DFT results

formula & space group & method & conduction-band effective mass [m0] & expt. \\
\hline
wurtzite InAs & - & r2SCAN+rVV10 & 0.02 & InAs (F-43m): electron mass = 0.026 m_e \\
Sr3ZnAl4O10 & Pca21 & DFT (r2SCAN) & 0.44 & - \\
Bi$_{2}$O$_{3}$ & P1, #1 & DFT (r2SCAN) & 0.74 & - \\
Cs2TlMg2F7 & I4/mmm & DFT (r2SCAN) & 0.74 & - \\